Simulation summary

GaAl₃PAs₃ (space group Amm2) (-3% biaxial strain in the (001) plane) was studied in PBEsol, where its mean atomic volume equals 21.5 Å³ per atom.

Ba2CaWO6 (space group Fm-3m) was studied in PBEsol, where its mean atomic volume equals 14.6 Å³ per atom. When Ba2CaWO6 (I4/m) is measured, the volume is 14.81 Å³/atom (diffraction).

Li₂ZnSiS₂Te₂ (space group C2) was studied in B3LYP, where its mean atomic volume equals 24.5 Å³ per atom.

LiNi2As2 (space group Fmmm) was studied in PET-OMat-S (machine-learned potential), where its mean atomic volume equals 15.6 Å³ per atom.